DFT results

* ZrMnGe (space group No. 139), under uniaxial strain of +2.25% in the [001] direction, other dimensions fixed: BEEF-vdW magnetic moment 0.70 μ_B/atom
* ordered MnAl0.5Ga0.5 (space group No. 123): GGA-PBEsol magnetic moment 1.17 μ_B/atom
* NbCo2 (space group No. 194), under biaxial strain of -0.8% in the (0001) plane: HSE06 hybrid DFT (remark: doubtful) magnetic moment 1.40 μ_B/atom
* LaMn2SiN (space group No. 63), +1.5% axial strain in the [100] direction: MGGAC magnetic moment 0.00 μ_B/atom
* SrBiFeTiO6 (space group No. 146): LDA+U (remark: not the ground state) magnetic moment 0.50 μ_B/atom
* Mn2Pt5Co (space group P3m1), +3% biaxial strain in the (0001) plane, other dimensions held: MS0 magnetic moment 1.35 μ_B/atom
* FeCo2Si (space group No. 123), with the lattice vectors of FeCo2Ga: OFR2 magnetic moment 1.37 μ_B/atom; vs experimental value: unstrained FeCo2Si (L2_1 Heusler, Fm-3m): saturation moment per atom = 1.492 μB (5 K, SQUID magnetometry)
* VPt3S3Se5 (space group No. 156): rVV10+SOC magnetic moment 0.10 μ_B/atom